Benchmark for MnC5O5I (Cmcm)

Volume: measured: 18.07 Å³/atom (150 K, diffraction) | calculated: r²SCAN+U+rVV10 17.05 Å³/atom